{"compound": "Pb3Br5Cl", "space_group": "C2/m", "method": "r2SCAN+rVV10", "energy above hull [meV/atom]": 69, "cohesive energy [eV/atom]": 3.06, "density [g/cm³]": 5.33, "formation energy with spin-orbit coupling [eV/atom]": -0.963}
{"compound": "Ti5Si2Sb2", "space_group": "Cmce", "method": "r²SCAN", "nearest neighbours (Si–Si) [Å]": 2.45, "nearest neighbours (Ti–Si) [Å]": 2.58, "nearest neighbours (Ti–Sb) [Å]": 2.79}
{"compound": "NH4TlCl4", "space_group": "I4_1/a", "method": "r2SCAN+rVV10", "volume [Å³ per atom]": 18.5, "measured": "volume 19.23 Å³/atom (diffraction)"}
{"compound": "La3InTe2", "space_group": "Immm", "method": "r2SCAN+rVV10", "mean Bader charge (La) [e]": 1.47, "mean Bader charge (In) [e]": -1.62, "mean Bader charge (Te) [e]": -1.40}
{"compound": "LaBiO4", "space_group": "C2/c", "method": "r²SCAN", "r2SCAN gap without the coupling [eV]": 1.45}
{"compound": "Sc4Hf2C3S3", "space_group": "C2/c", "method": "r²SCAN", "states at the Fermi level [per eV per atom]": 0.28}
{"compound": "Ba3ZnNp2O9", "space_group": "P-3m1", "method": "r²SCAN", "net moment [μB per atom]": 0.00}
{"compound": "Na2Mg2(C2O4)3·2H2O", "space_group": "P2_1/c", "method": "r2SCAN+rVV10", "mean electron mass [electron masses]": 11.00}
{"compound": "MgCoRhGa", "space_group": "F-43m", "method": "r²SCAN", "reflectance (450 nm) [%]": 52, "reflectance (550 nm) [%]": 62, "reflectance (633 nm) [%]": 64, "reflectance (650 nm) [%]": 64}
{"compound": "Rb2K3NaCl6", "space_group": "C2/m", "method": "r2SCAN+rVV10", "mean electron mass [electron masses]": 0.45}
{"compound": "YRuRhP2", "space_group": "I-4m2", "method": "r²SCAN", "colour CIELAB (L*)": 75, "colour CIELAB (a*)": 2, "colour CIELAB (b*)": 4, "colour CIELAB (C*)": 4}
{"compound": "SrNi2Zn2", "space_group": "I4/mmm", "method": "r²SCAN", "electrons per atom (filled shells, Ni 3d)": 9.1, "band centre from the Fermi level (filled shells, Ni 3d) [eV]": -1.53, "electrons per atom (filled shells, Zn 3d)": 10, "band centre from the Fermi level (filled shells, Zn 3d) [eV]": -7.27}